First-principles data

Formula, Symmetry, Case, Theory, Remark, Result, lab value
ferroelectric LiNbO3, -, +0.5% (0001) biaxial strain, PET-OMat-S+D3(BJ) (machine-learned potential), -, cell volume per atom 10.8 Å³/atom, "unstrained LiNbO3 (R3c): volume = 10.61 Å³/atom (293 K, diffraction)"
tetragonal Fe2B, "I4/mcm, tetragonal", -, HSE06, -, calculated energy gap 0.00 eV, "band gap = 0 eV (a metal, no gap)"
MgSbSeSI, C2/m, -, LDA, -, electron effective mass m* 0.29 m_e, -
PbGe8C, "R3m, rhombohedral", -, r2SCAN, -, ΔHf 0.39 eV atom⁻¹, -
CaRuPb2O6, R-3, -, PBEsol, -, compression modulus 104 GPa, -
CoAu2AgIn, P3m1, -, PET-OMat-S (machine-learned potential), -, elastic tensor component C44 24.09 GPa; Poisson's ratio (Hill) 0.418; aggregate compressional wave velocity VP 3.064 km/s; vt (polycrystal) 1.150 km/s; ΘD (elastic) 145.4 K, -
Al2ZrO5, "Cmcm, orthorhombic", +1% (001) biaxial strain, rev-vdW-DF2, -, calculated energy gap 4.72 eV, -
CdZn3Hg2S5Se, "Cm, monoclinic", -, PBEsol, -, hole conductivity effective mass (directional harmonic mean) 0.180 m_e; arithmetic mean of the Voigt and Reuss shear moduli 22.13 GPa; Hill Young's modulus EH 59.71 GPa; Poisson's ratio (Hill) 0.349; aggregate compressional wave velocity VP 4.041 km/s, -
TaO, "R-3m, rhombohedral", at a pressure of 4 GPa, HISS, -, calculated energy gap 0.00 eV, -
Cr3N2, "R-3m, rhombohedral", -1.6% uniaxial deformation along [1-100], LDA, -, density of states N(E) averaged over approximately EF ± 0.2 eV 0.766 states/eV per atom, -
AgCuIn, "I4mm, tetragonal", -1.5% (100) biaxial strain, PBEsol, without LO-TO splitting, highest-frequency Γ mode without LO–TO splitting 169 cm-1, -
Zn2GeO4, "Imma, orthorhombic", -, rigid-ion Morse (force field), without LO-TO splitting, highest-frequency Γ mode without LO–TO splitting 866 cm-1, Zn2GeO4 (R-3): highest zone-centre phonon = 802 cm⁻¹ (micro-Raman)
Ba2AlTaO6, "Fm-3m, cubic", at a pressure of 5 GPa, PET-OMat-S (machine-learned potential), -, average lattice thermal conductivity at 300 K 9.023 W/mK; average lattice thermal conductivity of the isotopically pure crystal at 300 K 9.065 W/mK, -
HgZn4Te5, "I-4m2, tetragonal", +1.2% [100]/[001] shear strain, Stillinger-Weber (force field), without LO-TO splitting, highest-frequency Γ mode without LO–TO splitting 276 cm-1, -
LiAuH2, R-3m, -, mBEEF, -, hole conductivity effective mass (directional harmonic mean) 0.128 m_e, -
Tl2PdHgCl6, C2/m, -, LDA, -, compression modulus 39 GPa, -
VRuPtAu, "Pmmm, orthorhombic", -, SOGGA, -, magnetic moment per atom 0.12 μB/atom, -
RhZnSn, "F-43m, cubic", -, HSE06, -, elastic tensor component C44 28.41 GPa; Poisson's ratio (Hill) 0.400; aggregate compressional wave velocity VP 4.262 km/s; vt (polycrystal) 1.744 km/s; ΘD (elastic) 221.3 K, -
YScIn2N4, P4mm, -1% biaxial strain in the (001) plane, PBEsol, without LO-TO splitting, highest-frequency Γ mode without LO–TO splitting 596 cm-1, -
NaRa2O6Br, "Fm-3m, cubic", -, N12-SX, without LO-TO splitting, highest-frequency Γ mode without LO–TO splitting 667 cm-1, -
CaCN2, "P63/mmc, hexagonal", -, MACE-MPA-0 (machine-learned potential), -, cell volume per atom 15.0 Å³/atom, CaCN2 (R-3m): volume = 14.54 Å³/atom (diffraction)
Cu2InAlS3Se, "P1, triclinic", -, PBEsol0+SOC, -, calculated minimum vertical band gap 2.615 eV, -
Ca2CuAl3, "R-3m, rhombohedral", -, MACE-MPA-0 (machine-learned potential), -, lowest optical phonon frequency at Γ (imaginary shown as negative) 97.08 cm-1, -
CsKWO2F4, "Cm, monoclinic", "ε_biax = +3% in the (001) plane, all other strains zero", RS-DDH, -, calculated minimum vertical band gap 7.121 eV, -